DFT results

With SevenNet-l3i5 (machine-learned potential), we obtain for BiCs$_{2}$LaS$_{4}$ (P2/m) a B$_{0}$ of 36 GPa.

With PBEsol, we obtain for AgCu$_{2}$Pd$_{3}$ (P$\bar{3}$m1) (shear strain of +2.4% between the [11$\bar{2}$0] and [0001] directions) a lowest zone-center optical phonon frequency (negative if imaginary) of 47.98 1/cm.

With PBEsol, we obtain for Ir2Al3 (P-3m1) an enthalpy of formation of -0.74 eV per atom.

With PET-MAD-S 1.6 (machine-learned potential), we obtain for InGeBi (Cm) (remark: doubtful: it relaxed to a cell whose proportions differ from the given one's by over 8%) a volume of 26.5 Å3/atom.

With TPSS, we obtain for GaHfLiPd (F$\bar{4}$3m) an electron band mass of 1.03 m_0.

With PET-MAD-S 1.6 (machine-learned potential), we obtain for HgLi$_{2}$Se$_{2}$SiTe$_{2}$ (Fmm2) (shear strain of +3.6% between the [010] and [100] directions) a strain energy of 0.988 meV per atom and a τ of 0.337 GPa.

With optB88-vdW, we obtain for Au$_{4}$Cu (I4/mmm) a density of electronic states g(E) within roughly 0.2 eV on either side of the Fermi level of 0.293 states/eV per atom.

In the lab, unstrained MoTe2 (P63/mmc) shows a smallest direct gap of 1.03 eV (room-temperature photoluminescence). With HSE06, we obtain for hexagonal MoTe$_{2}$ (uniaxial strain ε = -1% along [0001]) a calculated smallest valence-to-conduction band gap at the same k-point of 1.397 eV.

With SevenNet-0 (machine-learned potential), we obtain for Na$_{2}$O$_{6}$SeSi (R3) an elastic modulus C$_{44}$ of 24.08 GPa, a Poisson's ratio ν$_{H}$ in the Hill approximation of 0.276, an isotropic aggregate V$_{P}$ of 6.434 km s⁻¹, a transverse elastic wave velocity in the polycrystal of 3.579 km s⁻¹ and a Debye temperature Θ$_{D}$ from the average sound velocity of 533.1 K.

Calculations on OV$_{2}$ (P$\bar{3}$m1) (constrained to the Ti$_{2}$O lattice) with r2SCAN yield a density of electronic states g(E) within roughly 0.2 eV on either side of the Fermi level of 1.355 states/eV per atom and a ⟨v$_{F}$⟩ of 2.593 10⁵ m/s.

Experimentally, Fe2SnTi (Fm-3m) has a volume of 13.96 Å³/atom (diffraction). Calculations on Heusler Fe$_{2}$SnTi with r2SCAN (remark: doubtful: the run may have ended in a false, metastable or unconverged electronic or spin state) yield a volume of 13.4 Å3/atom.

With PBEsol, we obtain for AsIn$_{4}$N$_{3}$ (Pm) (remark: without LO-TO splitting) a highest optical phonon frequency at Γ of 528 1/cm.